Calculated properties

Calculations on Nb3TaBi2Ge4Sb2 in I4mm with PBEsol yield an average DOS within approximately ±0.4 eV of the Fermi level of 0.303 states/eV per atom and a mixing energy relative to BiNb2Ge2Sb and BiTa2Ge2Sb in the P4mm structure of -2.538 meV atom⁻¹.

With HSE06@PBE, we obtain for an isolated sheet of MoSTe in Cm (2 monolayers) a calculated smallest direct gap of 1.599 eV.

Calculations on the (101) surface of stishovite (SiO2) in P42/mnm (4.5 Å film) with PBE+D4 yield an ionization potential of 7.80 eV. Measurements on SiO2 (amorphous) find an ionisation energy of 9.4 eV.

Calculations on In4Al4P4SbAs3 in Cm with PBE (remark: doubtful: it includes the strain energy of another functional's geometry) yield a formation energy of -0.33 eV/atom.

Calculations on the (10-10) facet of lithium hexafluorostannate in P-31m (17.5 Å slab) with RPBE yield a calculated smallest direct gap of 4.435 eV.

With revPBE, we obtain for cobalt antimony sulfide in P2_13 a calculated widest DOS gap near the Fermi level E_F of 0.619 eV and a calculated energy gap between occupied and unoccupied states of 0.619 eV. In experiments on CoSbS (Pbca), the band gap is 0.62 eV (single crystal, 10 K, absorption edge in optical conductivity).

With LDA, we obtain for a Zn substitutional on Si in nickel disilicide in Immm ((110)-oriented, in-plane biaxial strain of +2%, 1 of 16 sites doped) an average DOS within approximately ±0.4 eV of the Fermi level of 0.265 states/eV per atom.

Calculations on the (110) surface of RhPt in P4/mmm (11.6 Å film) with PBE yield a vacuum work function of 5.44 eV.

With PBEsol, we obtain for the (11-20) facet of AlTiN2 in P3m1 (6.3 Å slab) an average distance from each atom to its closest neighbor of 1.862 Å, a slab thickness d between the centres of the outermost atoms of 4.736 Å and a shortest interatomic distance d_min of 1.808 Å.

With PBE+D3, we obtain for the neutral Mg self-interstitial in SnMg2SiN4 in Pc (32-atom supercell, referenced to the pure elements) (remark: doubtful: it includes the strain energy of another functional's geometry) a ΔE_f of 3.65 eV.

Calculations on a sheet of WMoSe4 in Pmma (1 layer) with MACE-MPA-0+D3(BJ) (machine-learned potential) yield a formation energy of -0.56 eV/atom.

Calculations on an isolated sheet of MoWO6 in Pmn2_1 (2 monolayers) with rev-vdW-DF2 yield an ionization potential of 8.37 eV.

With PBE, we obtain for post-perovskite calcium iridate a magnetic moment per atom of 0.15 μ_B/atom. When CaIrO3 (Cmcm) is measured, the saturation moment per atom is 0.008 μB (polycrystal, 5 K, SQUID magnetometry).

Calculations on BiSbSTe2 in R3m with HSE06@PBE yield a calculated E_gap of 0.15 eV.

Calculations on Al3In3SbP2As3 in P31m with r²SCAN yield a formation energy of -0.45 eV/atom.

Calculations on tin dioxide in I4/m with MACE-MPA-0 (machine-learned potential) yield a cell volume per atom of 15.6 Å³ per atom. In experiments on SnO2 (P42/mnm), the volume is 11.91 Å³/atom (diffraction).